r2SCAN meta-GGA run on skutterudite LaOs₄Sb₁₂ finished: unit-cell parameter a = 9.367 angstrom [experimental value: a = 9.309 Å (filled skutterudite, powder X-ray diffraction)]
GGA-PBE run on monoclinic Mo4 O15 Y2 (P2₁/c) finished: unit-cell parameter a = 7.005 angstrom, b-axis lattice constant = 9.654 angstrom, lattice parameter c = 10.734 angstrom, unit cell parameter beta = 104.48 deg [experimental value: a = 6.811, b = 9.583, c = 10.512 Å (monoclinic, single crystal, 293 K, single-crystal X-ray diffraction, on the paper's own axes)]
PBE+D3 run on orthorhombic InBr (indium monobromide) (Cmcm) finished: unit-cell parameter a = 4.513 angstrom, b-axis lattice constant = 12.220 angstrom, lattice parameter c = 4.576 angstrom [experimental value: a = 4.46, b = 12.39, c = 4.73 Å (diffraction, on the paper's own axes)]
AM05 run on orthorhombic I3 K1 O13 V2 (Ima2) finished: unit-cell parameter a = 13.788 angstrom, b-axis lattice constant = 10.368 angstrom, lattice parameter c = 8.024 angstrom [experimental value: a = 14.136, b = 10.201, c = 8.064 Å (293 K, diffraction, on the paper's own axes)]
vdW-DF2 run on avicennite (thallium sesquioxide) finished: unit-cell parameter a = 11.016 angstrom [experimental value: a = 10.543 Å (avicennite, diffraction)]
rVV10 run on zincochromite (zinc chromite) finished: unit-cell parameter a = 8.415 angstrom [experimental value: a = 8.33 Å (H1_1 (spinel type), diffraction)]
GGA-PBEsol run on tetragonal In1 Na1 Te2 (I4/mcm) finished: unit-cell parameter a = 8.217 angstrom, lattice parameter c = 7.129 angstrom [experimental value: a = 8.33, c = 7.27 Å]
optB86b-vdW run on LiNO3 (R-3c) finished: unit-cell parameter a = 4.700 angstrom, lattice parameter c = 14.975 angstrom [experimental value: a = 4.68, c = 15.23 Å (G0_1 type)]
optB86b-vdW run on c-Zr3N4 (I-43d) finished: unit-cell parameter a = 6.745 angstrom [experimental value: a = 6.74 Å (powder)]
GGA-PBEsol run on Heusler Ni₂TiGa (Fm-3m) finished: unit-cell parameter a = 5.811 angstrom [experimental value: a = 5.88 Å (diffraction)]
r2SCAN+D4 run on B2 IrAl finished: unit-cell parameter a = 2.984 angstrom [experimental value: a = 2.987 Å]
OFR2 run on cubic Ge1 Ru2 V1 (Fm-3m) finished: unit-cell parameter a = 5.963 angstrom